HSE06 predicts that NiSb2F12 [P-1] has a calculated least direct gap of 5.84 eV and a calculated band gap with spin-orbit coupling of 5.83 eV.

HSE06 gives LiHoS2 [R-3m, rhombohedral] (remark: 4f levels left out) a calculated least direct gap of 4.01 eV.

HSE06 predicts that Ag3Br2Cl4 [C2/m, monoclinic] has a calculated least direct gap of 1.43 eV.

HSE06 predicts that Na2CuCoF6 [P21/c, monoclinic] has a calculated least direct gap of 3.53 eV.

r2SCAN+rVV10 gives Rb3Pr2PmS6 [C2/m] (remark: 4f levels left out) a calculated least direct gap of 2.80 eV.

r²SCAN gives TcO(SO4) [C2/c] a calculated least direct gap of 0.60 eV.

HSE06 predicts that Na3Sn2ClF6 [R-3c, rhombohedral] has a calculated least direct gap of 4.47 eV, a calculated band gap with spin-orbit coupling of 4.21 eV and a calculated least direct gap with spin-orbit coupling of 4.45 eV. Experiment gives it an optical gap of 3.88 eV (UV-vis-NIR diffuse reflectance edge).

HSE06 predicts that Cu2FeInTe4 [I-4, tetragonal] has a calculated least direct gap of 0.87 eV.

HSE06 gives Er2S3 [Pnma, orthorhombic] (remark: 4f levels left out) a calculated least direct gap of 1.38 eV. Measurements on Er2S3 (monoclinic, P21/m) find a band gap of 2.58 eV (single crystal).

HSE06 gives CsK3Cu2P2 [Pm, monoclinic] a calculated least direct gap of 1.66 eV and a calculated band gap with spin-orbit coupling of 1.66 eV.

r2SCAN+rVV10 predicts that Cs2YScSe4 [P-3m1, trigonal] has a calculated least direct gap of 2.46 eV.

HSE06 gives La6NiGe2S14 [P3] a calculated least direct gap of 2.90 eV.

HSE06 predicts that Zn3BeS4 [P-43m, cubic] has a calculated least direct gap of 4.02 eV and a calculated band gap with spin-orbit coupling of 4.00 eV.

HSE06 gives CaPb2CdTe4 [P2/m, monoclinic] a calculated least direct gap of 0.80 eV and a calculated band gap with spin-orbit coupling of 0.00 eV.

HSE06 gives K3Tb2ScS6 [C2/m, monoclinic] (remark: 4f levels left out) a calculated least direct gap of 3.51 eV.

r2SCAN+rVV10 gives K3ScS3 [C2/m, monoclinic] a calculated least direct gap of 2.88 eV.